Computed values

HSE predicts that K₂Na₂PoTe (P4/nmm) (m/n superlattice, m = 2, n = 2) has a formation energy of -1.06 eV/atom.
GGA-PBEsol predicts that CeCuSi (P63/mmc) has a formation energy of -0.53 eV/atom.
MACE-MPA-0 (machine-learned potential) predicts that Pd2NiPtSi2 (P21/m) (4 + 4 superlattice) has a formation energy of -0.64 eV/atom.
GGA-PBEsol predicts that ZnSiSbAs (C2) (m/n superlattice, m = 3, n = 3) has a formation energy of -0.03 eV/atom.
SevenNet-0 (machine-learned potential) gives ZrTa3Al2 (Fmm2) a formation energy of -0.16 eV/atom.
r²SCAN predicts that hafnium zirconium aluminum nitride (HfZr₂AlN) (Cmcm) has a formation energy of -1.08 eV/atom.
PET-OMAD-S (machine-learned potential) gives Zr₃In intermetallic (Pm3̄n) a formation energy of -0.26 eV/atom.
WC predicts that ordered LaZn₀.₅Cd₀.₅Si (Imm2) (m/n superlattice, m = 1, n = 1) (remark: doubtful: it includes the strain energy of another functional's geometry) has a formation energy of -0.56 eV/atom.
GGA-PBEsol predicts that yttrium carbide (Y₅C) (R3̄m) has a formation energy of -0.14 eV/atom.
As measured, Mo3Si (Pm-3n) has a formation enthalpy of -122 kJ/mol (molten-electrolyte EMF). GGA-PBEsol predicts that Cr3Si-type trimolybdenum silicide has a formation energy of -0.37 eV/atom.
r²SCAN gives chromium molybdenum boride (CrMoB₃) (Amm2) (m/n superlattice, m = 1, n = 1) (remark: doubtful: it includes the strain energy of another functional's geometry) a formation energy of -0.36 eV/atom.
MACE-MPA-0 (machine-learned potential) gives CoInSn intermetallic (P4/mbm) (m/n superlattice, m = 1, n = 1) a formation energy of -0.05 eV/atom.